First-principles data

molybdenum tungsten nitride (Mo3WN2) [Pmm2, No. 25]
functional: r2SCAN meta-GGA
mean interatomic distance between tungsten and its 2 nearest neighbouring atoms: 2.128 Å

magnesium zinc oxide (Mg6ZnO7) [I4/mmm, No. 139], (110) biaxial strain, ε = +1.6%
functional: PET-OMAD-S (machine-learned potential)
volume: 9.6 A^3/atom

magnesium platinum arsenide (Mg2Pt3As) [R-3m, No. 166]
functional: GGA-PBEsol
volume: 16.6 A^3/atom

ScInZnSe3 [Cmcm], +1% biaxial strain in the (010) plane
functional: PET-OMAD-S (machine-learned potential)
strain energy per atom: 1.201 meV atom⁻¹
average in-plane stress (tensile positive): 0.806 GPa

calcium indium iron fluoride (CaInFeF6) [P312, No. 149]
functional: DFT-LDA
hole effective mass (harmonic mean over directions): 1.369 mₑ
maximum spin magnetic moment on a single atom: 4.051 μ_B

Hf2Ti2CN3 [Cmmm, No. 65]
functional: MACE-MPA-0 (machine-learned potential)
remark: without LO-TO splitting
highest phonon wavenumber at q = 0 (without LO–TO splitting): 681 1/cm

scandium aluminum nitride (ScAl3N4) [Amm2, No. 38], -2.4% axial strain in the [010] direction
functional: DFT-LDA
computed Eg: 2.76 eV

InGa3PSb3 [Cm]
functional: MACE-MPA-0 (machine-learned potential)
G_VRH: 14.45 GPa
Young's modulus (Voigt–Reuss–Hill average): 38.68 GPa
Poisson's ratio (Voigt–Reuss–Hill average): 0.338
longitudinal acoustic velocity (polycrystalline average): 3.057 km/s
transverse acoustic velocity vT in polycrystalline form: 1.512 km/s
Debye temperature derived from elastic moduli: 176.1 K

half-Heusler TaFeSb [F-43m]
functional: r2SCAN+rVV10
conduction-band effective mass: 0.35 mₑ

nickel silicide (NiSi2) [Fm-3m, No. 225], (110) biaxial strain, ε = +2.25%
functional: rVV10
volume: 14.1 A^3/atom
experimental value: unstrained NiSi2 (Fm-3m): volume 13.17 Å³/atom (diffraction)

cadmium arsenide (CdAs2) [I4_122, No. 98], +1.6% strain along [001], no Poisson relaxation
functional: PET-OMAD-S (machine-learned potential)
strain energy per atom: 1.589 meV atom⁻¹
tension-positive uniaxial stress: 1.250 GPa

Cd3Hg5S6Se2 [P3m1, No. 156]
functional: MACE-MPA-0 (machine-learned potential)
G_VRH: 13.92 GPa
Young's modulus (Voigt–Reuss–Hill average): 37.92 GPa
second-order elastic constant C11: 65.16 GPa
second-order elastic constant C12: 39.63 GPa
second-order elastic constant C13: 31.24 GPa
second-order elastic constant C33: 78.20 GPa

Rh4Fe intermetallic [I4/m, No. 87]
functional: HSE06 hybrid DFT
remark: not the ground state
magnetic moment per atom: 1.01 Bohr magnetons per atom

cobalt nitride (CoN) [F-43m, No. 216], under 12 GPa pressure
functional: r2SCAN meta-GGA
remark: without LO-TO splitting
highest phonon wavenumber at q = 0 (without LO–TO splitting): 688 1/cm

Ca4Co2NiPtN4 [Fmmm, No. 69]
functional: MACE-MPA-0 (machine-learned potential)
bulk modulus B0: 102 GPa

Cu3N [Pm-3m], +0.75% biaxial strain in the (001) plane
functional: GGA-PBEsol
strain energy per atom: 1.413 meV atom⁻¹
average in-plane stress (tensile positive): 2.244 GPa

rubidium cadmium zinc oxide (Rb2CdZn2O4) [C2/m, No. 12]
functional: HSE06 hybrid DFT
lattice parameter a: 14.03 Å
unit-cell edge length b: 3.401 Å
c: 6.445 Å
ρ_calc: 5.398 g/cm3
average distance from each atom to its closest neighbor: 2.217 Å
conventional unit-cell parameter β: 107.0 °

TaAl intermetallic [P-6m2, No. 187]
functional: PET-OMAD-S (machine-learned potential)
bulk modulus B0: 162 GPa

hafnium zirconium tantalum nitride (Hf2ZrTaN4) [Pmm2, No. 25]
functional: GGA-PBEsol
N(E) within ~0.2 eV of EF: 0.342 states/eV per atom
G_VRH: 169.6 GPa
Young's modulus (Voigt–Reuss–Hill average): 426.7 GPa
Poisson's ratio (Voigt–Reuss–Hill average): 0.258
longitudinal acoustic velocity (polycrystalline average): 6.405 km/s
transverse acoustic velocity vT in polycrystalline form: 3.657 km/s

Si2Te5 [C2/m, No. 12]
functional: HSE06 hybrid DFT
remark: doubtful: it includes the strain energy of another functional's geometry
enthalpy of formation: 0.11 eV/atom

Zr3Mg [Pmmm], on the lattice of Zr3Zn
functional: DFT-LDA
remark: doubtful
mean carrier speed at the Fermi energy: 3.108 10⁵ m/s

NbVCo10 intermetallic [C2/m, No. 12]
functional: r2SCAN+rVV10
remark: doubtful
magnetic moment per atom: 1.07 Bohr magnetons per atom

titanium chromium tin oxide (TiCrSn2O8) [Immm, No. 71]
functional: GGA-PBEsol
lowest zone-centre optic mode frequency (negative when imaginary): 60.81 1/cm

Sn2OBr2 [C2/m, No. 12]
functional: r2SCAN+rVV10
conduction-band effective mass: 0.50 mₑ

CaHfGa [P4/nmm]
functional: GGA-PBEsol
second-order elastic constant C33: 81.81 GPa
second-order elastic constant C44: 24.45 GPa
orientationally averaged unscreened plasma frequency: 3.090 eV
free-carrier plasma energy in the ab plane: 3.650 eV
Drude plasma energy ħω_p along the c axis: 1.412 eV
ρ0λ averaged over transport directions: 19.29 10⁻¹⁶ Ω m²

SbO2At [Cmcm]
functional: rVV10
volume: 21.7 A^3/atom

MgCd2S2Se [Imm2, No. 44]
functional: DFT-LDA
volume: 24.4 A^3/atom

CaO2 [C2/c], +2% uniaxial strain along [010]
functional: r2SCAN meta-GGA
static dielectric constant ε0: 9.0

Ti2TaIr intermetallic [P4_2/mmc, No. 131]
functional: r2SCAN meta-GGA
lattice parameter a: 5.018 Å
c: 5.105 Å
ρ_calc: 12.11 g/cm3
average distance from each atom to its closest neighbor: 2.591 Å

NiAuAgIn [I-4m2]
functional: GGA-PBEsol
N(E) within ~0.2 eV of EF: 0.478 states/eV per atom
mean carrier speed at the Fermi energy: 6.853 10⁵ m/s
G_VRH: 31.03 GPa
Young's modulus (Voigt–Reuss–Hill average): 86.76 GPa
second-order elastic constant C11: 158.7 GPa
second-order elastic constant C12: 128.7 GPa

Mg3Cd2HgS6 [P3m1]
functional: MVS
conduction-band effective mass: 0.28 mₑ

CaAgSbO4 [I-4, No. 82], in the CaAgAsO4 lattice
functional: B1WC
computed minimum direct band gap: 2.419 eV